1. Na3As-type Na3Sb, (0001) surface plane, slab thickness = 19.1 Å: HSE06@PBE calculated band gap 1.07 eV; vs expt.: Na3Sb (hexagonal, Na3As type, P63/mmc): band gap 1.1 eV (n-type)
2. AlN (Fm-3m): HSE06@PBE calculated band gap 5.98 eV; vs expt.: AlN (hexagonal, P63mc): band gap 6.0 eV
3. SiGe (Pmma), (100) surface, 9.9 Å film, hydrogen-capped: HSE06@PBE calculated band gap 1.69 eV; vs expt.: Si0.5Ge0.5 (alloy, amorphous): optical gap 1.43 eV (film, hydrogenated a-Si,Ge:H, about 50 at.% Ge, magnetron sputtered, Tauc plot)
4. WMoS2Te2 (Cm): HSE06 hybrid DFT calculated band gap 0.90 eV
5. Ge2NBr (Pmn21), sheet, 2 layers: r2SCAN meta-GGA calculated band gap 1.19 eV
6. bcc Nb, (110) surface plane, slab thickness = 11.7 Å: r2SCAN meta-GGA calculated band gap 0.00 eV; vs expt.: bulk Nb (Im-3m): band gap 0 eV (a metal, no gap)
7. cubic BaCl2 (Fm-3m), (110) surface, 10.3 Å film: HSEsol calculated band gap 5.97 eV
8. Pd4Ni2Sn3 (Amm2, no. 38): r2SCAN meta-GGA calculated band gap 0.00 eV
9. Cs2SnI6 double perovskite: DFT (PBEsol) calculated band gap 0.18 eV
10. Ni12AlGaSi2 (I4/mmm, no. 139): DFT (PBEsol) calculated band gap 0.00 eV
11. ordered GaP0.5As0.5 (P3m1, no. 156), (11-20) surface plane, slab thickness = 3.9 Å: HSE06@PBE calculated band gap 2.57 eV; vs expt.: bulk GaP0.5As0.5 (alloy, F-43m): band gap 2.0 eV (300 K)
12. GaBP2 (R3m, no. 160), (11-20) surface plane, slab thickness = 3.5 Å: GLLB-SC calculated band gap 2.73 eV
13. Cs4Ag3AuO4 (Fmm2, no. 42): DFT (PBEsol) calculated band gap 1.37 eV
14. Ca2P (R-3m, no. 166), (11-20) surface plane, slab thickness = 10.4 Å: DFT (PBE) calculated band gap 0.00 eV
15. TiSbSe2Te2 (Pm, no. 6), sheet, 2-layer: PBE+D3(BJ) calculated band gap 0.00 eV
16. rutile MoO2 (P42/mnm), (100) surface, 4.7 Å film: optB88-vdW calculated band gap 0.00 eV